First-principles data

GGA-PBE predicts that Pb3Se2Te [C2/c] has a minimum first-shell distance around Te of 3.218 Å and a distance from Te to its farthest first-shell neighbor of 3.269 Å. optB88-vdW gives ZnCdS2 [P-3m1] an effective mass of electrons of 0.23 mₑ. GGA-PBEsol predicts that InGa4AlAs6 [Cm] has an effective mass of electrons of 0.03 mₑ. GGA-PBEsol predicts that a 2D sheet of CdCaCl4 has a lowest zone-center optical phonon frequency (negative if imaginary) of 53.99 cm-1. r²SCAN predicts that PtNi [R-3m] has a total magnetic moment per atom of 0.56 Bohr magnetons per atom. When PtNi (disordered, Fm-3m) is measured, the saturation moment per atom is 0.25 μB (disordered, vibrating sample magnetometer). GW (G0W0 from LDA) gives CaMg2PBi [P3m1] (ε_biax = +2.4% in the (11-20) plane) a calculated minimum direct energy gap of 0.706 eV. revPBE gives Al3BN4 [Pm] (at 2 GPa) a calculated E_gap of 4.30 eV. GGA-PBE predicts that Cr2NbMoN4 [P3m1] has a mean density of states in a window of roughly ±0.2 eV centred on EF of 0.492 states/eV per atom. GGA-PBEsol predicts that TiHfO4 [Pmmn] has a formation energy from the elements of -3.31 eV per atom. Measurements on TiHfO4 (orthorhombic alpha-PbO2 type, disordered, Pbcn) find a formation enthalpy of -2034 kJ/mol (powder, 298 K, oxide-melt solution calorimetry with tabulated oxide enthalpies). WC gives NiCo2Fe3 [P4/mmm] an average volume per atom of 11.1 Å³/atom. GGA-PBEsol predicts that V2SrC2 [P4mm] (ferromagnetic) (remark: doubtful: it includes the strain energy of another functional's geometry) has a formation energy from the elements of -0.11 eV per atom. GGA-PBE predicts that C49 TiSi2 [Cmcm] ([010] axis strained uniaxially by -1%) has a mean density of states in a window of roughly ±0.2 eV centred on EF of 0.271 states/eV per atom, an energy relative to the unstrained structure of 0.895 meV atom⁻¹ and a uniaxial tensile stress (negative in compression) of -1.746 GPa. GGA-PBE predicts that IrWO5 [Amm2] (+1.6% biaxial strain in the (001) plane) has a mean density of states in a window of roughly ±0.2 eV centred on EF of 0.296 states/eV per atom, a largest local magnetic moment (spin contribution) of 0.000 μ_B, an energy relative to the unstrained structure of 10.76 meV atom⁻¹ and a mean biaxial stress (tension positive) of 8.160 GPa. GGA-PBE gives NbTi3O8 [C2/m] (+2.4% uniaxial strain along [100]) an average volume per atom of 11.1 Å³/atom. GGA-PBE gives Mg4GeSnO8 [P3m1] a formation energy from the elements of -2.19 eV per atom. MACE-MPA-0 (machine-learned potential) predicts that HfZr2N3 [P-3m1] has an average volume per atom of 12.0 Å³/atom. GW (G0W0 from LDA) predicts that tetragonal perovskite TiBaO3 has a calculated E_gap of 3.35 eV. As measured, TiBaO3 (P4mm) has a band gap of 3.1 eV (bulk). HSEsol predicts that SnHfS2Se2 [Pm] (+2.4% (100) biaxial strain, out-of-plane dimension fixed) has a calculated minimum direct energy gap of 1.072 eV. GGA-PBEsol gives Sn2KCsCl6 [P4/mmm] a formation energy from the elements of -1.43 eV per atom. LAK predicts that In6PAs5 [Pm] (+3% [001]/[100] shear strain) has a calculated E_gap of 0.62 eV. PBE+U predicts that MnPd2O4 [I41/amd] has an average volume per atom of 12.5 Å³/atom. GGA-PBEsol predicts that VCuCsN2 [P-4m2] has a calculated E_gap of 0.00 eV. GGA-PBEsol gives ZrHfCo4Si4 [P4/mmm] (uniaxially strained by +3.6% along [110], zero transverse strain) a calculated E_gap of 0.00 eV. PBE+D3(BJ) predicts that P-WCu2S4 has an a-axis length of 5.379 Å, a c-axis lattice parameter of 5.065 Å, a mass density of 4.976 g/cm³, an average nearest-neighbor distance ⟨dNN⟩ of 2.261 Å, a minimum first-shell distance around W of 2.243 Å and a distance from W to its farthest first-shell neighbor of 2.243 Å. In the lab, WCu2S4 (P-42m) shows a = 5.424, c = 5.234 Å (powder, X-ray diffraction). GGA-PBEsol predicts that FePtCo6 [P4/mmm] has an average volume per atom of 11.3 Å³/atom. HSE06@PBE predicts that a 2D sheet of Mo3SSe3Te2 (biaxial in-plane strain ε = -0.5%) (remark: doubtful) has an electron affinity of 3.37 eV. TASK predicts that AlGaInP3 [P3m1] (ε_biax = +1% in the (0001) plane) has a calculated minimum direct energy gap of 2.068 eV. PBE+D3(BJ) predicts that Sn3VS4Se4 [P-3m1] ([1-100] axis strained uniaxially by -3%) has a total magnetic moment per atom of 0.09 Bohr magnetons per atom. EAM (force field) gives Ni3PtFe4 [C2/m] (ε_biax = +1% in the (001) plane) an average volume per atom of 11.5 Å³/atom. GGA-PBEsol predicts that TiNiLa2O6 [P4/mmm] (at a pressure of 6 GPa) has an a-axis length of 3.844 Å, a c-axis lattice parameter of 7.575 Å, a mass density of 7.127 g/cm³, an average nearest-neighbor distance ⟨dNN⟩ of 2.045 Å and a mean Ti-site bond distance (CN = 6) of 1.912 Å. SevenNet-l3i5 (machine-learned potential) gives Ti2ScYO7 [C2] ([100] axis strained uniaxially by +1%) an energy relative to the unstrained structure of 0.497 meV atom⁻¹ and a uniaxial tensile stress (negative in compression) of 1.113 GPa. GGA-PBE predicts that In5Ga2P4As3 [R3m] (+3% biaxial strain in the (11-20) plane) has an energy relative to the unstrained structure of 15.99 meV atom⁻¹ and a mean biaxial stress (tension positive) of 3.210 GPa.